First-principles data

* Sn₃TiS₄Se₄ [P3m1, #156], +1% strain applied along the [0001] axis: PBE+D3(BJ) unit-cell parameter a 3.677 Å, c-axis length 23.84 Å, density 5.045 g/cm^3, mean nearest-neighbor separation 2.599 Å, shortest Sn nearest-neighbour distance 2.582 Å, maximum first-shell Sn–neighbour separation r_max 2.686 Å
* CSi₇ [Amm2, #38]: GFN1-xTB (tight binding) cell volume per atom 19.1 Å3/atom
* K₃CsCl₄ [Pm3̄m, #221], (001) in-plane biaxial strain of -1.6%: DFT-PBE density 2.309 g/cm^3, mean nearest-neighbor separation 3.255 Å, shortest Cl nearest-neighbour distance 3.255 Å, maximum first-shell Cl–neighbour separation r_max 3.327 Å, out-of-plane strain ε_⊥ for the (001) orientation 0.579 %
* calcite LuBO₃, (0001) in-plane biaxial strain of +2%: DFT-PBEsol cell volume per atom 11.4 Å3/atom; vs experimental value: unstrained LuBO3 (R-3c): volume = 11.31 Å³/atom (diffraction)